{"formula": "Ti2VMoSi8", "sg": "C222, #21", "xc": "PBEsol", "calculated energy gap [eV]": 0.00}
{"formula": "Sb2SSeI2", "sg": "Pmc2_1, #26", "xc": "PBE+D3(BJ)", "calculated energy gap [eV]": 1.30}
{"formula": "Sn3S2Te3Se", "case": "ultrathin sheet", "xc": "HSE06", "calculated energy gap [eV]": 0.73}
{"formula": "CsCl-type TaW", "xc": "r2SCAN", "calculated energy gap [eV]": 0.00}
{"formula": "4H-SnS2", "case": "ultrathin sheet, 2 layers", "xc": "LDA", "calculated energy gap [eV]": 1.26, "experiment": "bulk SnS2 (4-layer polytype, P63mc): band gap 2.22 eV (optical absorption)"}
{"formula": "GaF3", "sg": "R-3c", "xc": "WC", "calculated energy gap [eV]": 4.56, "experiment": "band gap 9.6 eV (rhombohedral)"}
{"formula": "ZrGeSb", "sg": "P4/nmm, #129", "case": "(101) surface plane, 3.5 Å film", "xc": "PBEsol", "calculated energy gap [eV]": 0.00}
{"formula": "GeO2", "case": "film with its surfaces parallel to the (001) planes, about 9 Å thick, with Te for the outermost O", "xc": "optB88-vdW", "calculated energy gap [eV]": 0.00}
{"formula": "hcp Cd", "case": "(0001) surface plane, 10.6 Å film", "xc": "RPBE", "calculated energy gap [eV]": 0.00, "experiment": "bulk Cd (P63/mmc): band gap 0 eV (a metal, no gap)"}
{"formula": "CdTeMoO6", "sg": "P-42_1m, #113", "case": "ultrathin sheet, 2 layers", "xc": "HSE06@PBE", "calculated energy gap [eV]": 4.50, "experiment": "bulk CdTeMoO6 (tetragonal, P-421m): band gap 3.59 eV"}
{"formula": "BiSbSeTe2", "sg": "R3m", "case": "sheet, 1 layer", "xc": "PBE+D3", "calculated energy gap [eV]": 0.75}
{"formula": "In3Ga3Se4S2", "case": "ultrathin sheet", "xc": "LDA", "calculated energy gap [eV]": 1.92}
{"formula": "Bi2S3", "sg": "C2/m, #12", "xc": "GW (G0W0 from PBE)", "calculated energy gap [eV]": 1.15, "experiment": "Bi2S3 (orthorhombic, Pnma): band gap 1.3 eV"}
{"formula": "Sc4AlInN6", "sg": "Pm", "xc": "PBEsol", "calculated energy gap [eV]": 0.83}
{"formula": "rock-salt NbC", "sg": "Fm-3m, #225", "case": "(001) surface plane, 11.2 Å film", "xc": "PBE", "calculated energy gap [eV]": 0.00, "experiment": "bulk NbC (NaCl type, Fm-3m): band gap 0 eV (a metal, no gap)"}
{"formula": "Ga2NAs", "sg": "R3m, #160", "xc": "PBE+D3(BJ)", "calculated energy gap [eV]": 0.00}
{"formula": "TiSiO4", "sg": "I-4, #82", "xc": "LDA", "calculated energy gap [eV]": 4.09}
{"formula": "Ca3MgF8", "sg": "Immm, #71", "xc": "HSE06@PBE", "calculated energy gap [eV]": 8.83}
{"formula": "Al3GaN4", "sg": "P-43m", "xc": "r2SCAN", "calculated energy gap [eV]": 4.00, "experiment": "Al0.75Ga0.25N (alloy, wurtzite, P63mc): band gap 5.25 eV (film, 300 K, deep-UV photoluminescence)"}
{"formula": "HfMoCN", "sg": "P3m1, #156", "case": "(11-20) surface plane, 8.9 Å film", "xc": "PBE", "calculated energy gap [eV]": 0.00}
{"formula": "ZrTiO4", "sg": "I-4m2, #119", "case": "(100) surface plane, 7.7 Å film", "xc": "LDA", "calculated energy gap [eV]": 2.97, "experiment": "bulk ZrTiO4 (alloy, Pbcn): band gap 3.65 eV (diffuse reflectance at room temperature)"}
{"formula": "LuGaO3", "sg": "R3c, #161", "xc": "HSE06", "calculated energy gap [eV]": 5.36}
{"formula": "δ-GaSe", "sg": "P6_3mc, #186", "case": "ultrathin sheet, 2 layers", "xc": "HSE06@PBE", "calculated energy gap [eV]": 2.20, "experiment": "GaSe (P63mc): band gap 2.3 eV (film, 3 layers, 77 K, scanning tunnelling spectroscopy)"}
{"formula": "W3MoS6Se2", "sg": "Cm", "case": "sheet, 2 layers", "xc": "HSE06", "calculated energy gap [eV]": 1.73}